Computed values

r2SCAN gives Mn2Fe5Co in I4mm (remark: doubtful) a single-crystal elastic constant C44 of 81.98 GPa, a Poisson's ratio (Hill) of 0.356, a longitudinal wave velocity of the polycrystalline aggregate of 5.318 km s⁻¹, a transverse sound velocity vt of the polycrystalline aggregate of 2.515 km s⁻¹ and a Debye temperature derived from elastic moduli of 364.9 K.

LDA gives Sc6Ga2O in Fm-3m a bulk modulus B of 91 GPa.

mBEEF gives CdI2 (cadmium iodide) in No. 164 a calculated direct gap Eg,dir of 3.028 eV. In experiments on CdI2 (P63mc), the smallest direct gap is 3.8 eV (at an unstated temperature, by optical reflectivity, on a single crystal).

LDA predicts that a sheet of W5S7Se3 in Cm (1 layer) (remark: doubtful) has an ionisation energy of 5.87 eV.

PBEsol predicts that the (110) facet of Mn-Co-Zn compound Mn2CoZn in No. 216 (film thickness 6.0 Å) (remark: doubtful) has an electronic density of states near the Fermi level (within about 0.2 eV) of 1.257 states/eV per atom, a spin polarization near the Fermi level of -3.28 % and a maximum local spin moment of 3.432 Bohr magnetons.

r2SCAN+rVV10 gives the Ti-Ni-Cu compound TiNiCu2 in No. 11 an average volume per atom of 12.2 A^3/atom.

optB88-vdW gives Ir substituting for Cu in CuBC4N4 in P-43m (1 in 4) (remark: doubtful: it includes the strain energy of another functional's geometry) a substitution energy of 1.81 eV.

PBEsol predicts that YPtAg2 in I4/mmm has a single-crystal elastic constant C13 of 90.19 GPa, a single-crystal elastic constant C33 of 158.9 GPa, a single-crystal elastic constant C44 of 53.18 GPa, a Poisson's ratio (Hill) of 0.356, a longitudinal wave velocity of the polycrystalline aggregate of 3.909 km s⁻¹ and a transverse sound velocity vt of the polycrystalline aggregate of 1.848 km s⁻¹.

HSE06 gives the (010) Al1 B2 Ga2 P5 surface in No. 8 (film thickness 7.1 Å) an EA of 4.26 eV.

optB88-vdW gives C7 Nb2 S1 Ta8 in No. 12 (middle pair) an electronic density of states near the Fermi level (within about 0.4 eV) of 0.374 states/eV per atom.

SevenNet-l3i5 (machine-learned potential) predicts that the Mn-Ru-Rh-Ga compound MnRuRh2Ga2 in No. 8 has a Hill shear modulus of 49.08 GPa, a VRH Young's modulus of 136.1 GPa, a highest phonon frequency at q = 0 for the cell used in the calculation of 229.3 cm-1, an energy of mixing ΔE_mix (reference states: MnRh3Ga2 and MnRu3Ga2, both in space group Cmmm) of -11.88 meV/atom, a Poisson's ratio (Hill) of 0.387 and a longitudinal wave velocity of the polycrystalline aggregate of 5.160 km s⁻¹.

mTASK gives BaAlGaB2O7 in R3 a calculated E_gap of 7.43 eV.

HSE06 predicts that the (110) facet of Pt-Cu-Al compound PtCu2Al in No. 216 (film thickness 4.2 Å) (remark: doubtful) has an electronic density of states near the Fermi level (within about 0.2 eV) of 0.295 states/eV per atom.

r2SCAN gives the (001) orthorhombic nickel germanide surface (film thickness 5.7 Å) an electronic density of states near the Fermi level (within about 0.2 eV) of 0.508 states/eV per atom.

SCAN gives Sn substituting for Sb in Ba3Sb2P in P-62m (25% Sn) a total spin moment per cell of 1 Bohr magnetons and a maximum local spin moment of 0.224 Bohr magnetons.

r2SCAN predicts that CoPTe in Pmn21 has an electronic density of states near the Fermi level (within about 0.2 eV) of 0.141 states/eV per atom.

r2SCAN predicts that Al3 Ga3 P4 Sb2 in No. 8 has a unit-cell parameter a of 13.33 Å, a unit-cell edge length b of 4.021 Å and a cell length c of 11.38 Å.

HSE06 predicts that a (001) film of TiPSe (about 12 Å thick (on the ordered crystal's own axes), with S for the outermost Se) has a work function φ of 5.20 eV.

HSE06 gives the (100) Cl5 Cs2 Mo1 O1 surface in No. 107 (film thickness 3.6 Å) a calculated E_gap of 2.90 eV.

PBEsol predicts that Se_I (next to 2 Ca and 1 Sr) in a sheet of strontium calcium iodide Sr2CaI6 (substituted fraction x = 1/18) has an ionisation energy of 6.12 eV.

r2SCAN predicts that neutral Vac_Co (next to 4 Co, 4 Ni and 4 Ru) in Ru-Co-Ni compound RuCo4Ni2 in No. 107 (35-atom supercell, elemental reference states) has a defect formation enthalpy ΔHf of 1.69 eV.

HSE06 predicts that the (110) α-PbO2-type tin dioxide surface in No. 60 (film thickness 3.7 Å) has a calculated direct gap Eg,dir of 3.549 eV. In experiments on SnO2 (Pbcn), the band gap is 3.74 eV (film, optical transmission).

SevenNet-l3i5 (machine-learned potential) gives a vanadium-for-Mo substitution in D019 MoCo3 (substituted fraction x = 1/6) a substitution energy of -0.31 eV.

r2SCAN+D3(BJ) predicts that the (11-20) surface of NaGaSi in P63/mmc (4.1 Å film) has an ionisation energy of 3.30 eV.

HSE06 gives the sodium magnesium cobalt fluoride Na2MgCoF6 in No. 146 an enthalpy of formation of -3.02 eV/atom.

PET-OMAD-S (machine-learned potential) predicts that neutral Te_Sc in Sb1 Sc2 Te1 in No. 166 (28-atom supercell, elemental reference states) has a defect formation enthalpy ΔHf of 3.66 eV.

HSE06 gives YbNiAl in P-62m a calculated E_gap of 0.00 eV.

LDA gives the (10-10) facet of Mg-Y-Ir-Pt compound Mg3Y3IrPt2 in No. 189 (film thickness 6.3 Å) (remark: doubtful: it includes the strain energy of another functional's geometry) a surface energy per unit area of 1.55 J/m^2.

r2SCAN predicts that the (001) surface of Mo3Pd2N in P4132 (10.2 Å film) has an electronic density of states near the Fermi level (within about 0.2 eV) of 0.601 states/eV per atom.

r2SCAN+D3(BJ) predicts that a sheet of SnSb3Te6 in Cm (1 layer) has an electronic density of states near the Fermi level (within about 0.2 eV) of 0.368 states/eV per atom.

HSE06 predicts that the (110) surface of CoAsO4 in Imma (4.0 Å film) has a calculated E_gap of 3.40 eV.

r2SCAN predicts that the (10-10) hexagonal cadmium telluride surface (film thickness 15.8 Å) has a surface energy per unit area of 0.24 J/m^2.